ordered Ge0.4Si0.6 (C2/m), +1% isotropic strain within the (001) plane by DFT-PBEsol -> theoretical smallest direct gap 0.726 eV
GaZrTaO6 (P42nm), under 7.5 GPa by SevenNet-0 (machine-learned potential) -> volume 11 Å³/atom
sinoite (disilicon dinitride oxide), +3% isotropic strain within the (001) plane by MACE-MPA-0 (machine-learned potential) -> volume 13 Å³/atom [measured: unstrained Si2N2O (Cmc21): volume 11.70 Å³/atom (diffraction)]
α-trisilicon tetranitride (P31c), +0.5% uniaxial strain parallel to [1-100] by MACE-MPA-0+D3(BJ) (machine-learned potential) -> energy relative to the unstrained cell 0.274 meV/atom, uniaxial stress, positive in tension 1.698 GPa
IrAgCuIn (Pmmm), -2.25% biaxial strain in the (001) plane by PET-MAD-S 1.6 (machine-learned potential) -> volume 15 Å³/atom
Ru3Co (Pmm2), lattice fixed to that of Ru3Rh by revTPSS -> theoretical band gap 0.0 eV
Ga6AlP4As3 (R3m) by DFT-PBEsol -> formation energy -0.4 eV/atom
Mg4HfSiO8 (C2/m) by DFT (r2SCAN) (remark: doubtful) -> hole mass (harmonic mean over directions) 3.277 m_e
ordered AlAs0.75P0.25 (P-43m) by DFT-PBE -> theoretical band gap 1.4 eV
zincblende Si0.5Ge0.5, applied [110]–[001] shear of +1.12% by DFT-PBEsol -> lowest optical phonon at the zone centre (negative if imaginary) 404.3 cm⁻¹
K2Mn2O3 (P21/c), -1.5% isotropic strain within the (100) plane by PET-OMat-S (machine-learned potential) -> volume 17 Å³/atom
NaNbSe2 (P63/mmc), +1.2% isotropic strain within the (0001) plane by DFT-PBEsol -> electron effective mass 0.54 m_e
W2SeTe3 (P3m1), P3m1 order with 7% unlike pairs by rev-vdW-DF2 -> volume 24 Å³/atom
RuZrN2 (P-6m2) by DFT-PBE -> volume 11 Å³/atom
VTaNb2N4 (R-3m) by DFT-PBEsol -> theoretical band gap 0.0 eV
hexagonal cupric selenide, -2.4% isotropic strain within the (0001) plane by DFT (LDA) -> theoretical band gap 0.0 eV
Pb2SnNbO6 (P4/mmm) by TPSS -> density of states within about 0.2 eV of the Fermi level 0.355 states/eV per atom
ZrWC (P3m1) by PET-OMAD-S (machine-learned potential) -> volume 14 Å³/atom
YScAlN3 (P3m1) by DFT (r2SCAN) -> hole mass (harmonic mean over directions) 0.441 m_e
ordered Zr0.5Ti0.5O2 (Cmmm), +0.5% isotropic strain within the (001) plane by DFT (LDA) (remark: doubtful) -> electron effective mass 0.87 m_e
Ga2AlAs3 (Imm2), +1.5% isotropic strain within the (001) plane by GLLB-SC -> theoretical band gap 1.4 eV
titanium(IV) telluride, atomically thin sheet by DFT (r2SCAN) -> density of states within about 0.2 eV of the Fermi level 0.404 states/eV per atom
hafnium dioxide (Pca21) by HSE06@PBE -> theoretical band gap 6.3 eV [measured: HfO2 (phase not stated): band gap 6.0 eV]
Ti2CN (Cm) by GFN1-xTB (tight binding) -> energy relative to the C2/m order 2.293 meV/atom
ordered AlP0.5As0.25Sb0.25 (Pmm2) by DFT (LDA) -> electron effective mass 0.27 m_e
ordered W0.5Mo0.5S0.25Se1.75 (Cm), -0.75% isotropic strain within the (100) plane by PBE+D3(BJ) -> theoretical band gap 0.8 eV
hcp hafnium metal (P63/mmc) by LAK -> volume 23 Å³/atom [measured: volume 22.35 Å³/atom (diffraction)]
Cd3Se2Te (P3m1), P3m1 ordering, 17% unlike pairs by bond-order (force field) -> energy relative to the P3m1 order with 33% unlike pairs 0.026 meV/atom
CoIrNiAl (Pmmm) by DFT-PBE -> magnetic moment 0.4 μB/atom
ordered HgBeS1.5Se0.5 (P3m1) by SevenNet-l3i5 (machine-learned potential) (remark: without LO-TO splitting) -> highest zone-center phonon 592 cm-1
ordered ScIn0.5Al0.5O3 (R3), -1% isotropic strain within the (0001) plane by DFT (LDA) -> theoretical smallest direct gap 4.034 eV
HfSnO4 (Cmmm), +0.8% isotropic strain within the (010) plane by DFT-PBEsol -> energy relative to the unstrained cell 2.474 meV/atom, mean in-plane stress, positive in tension 4.323 GPa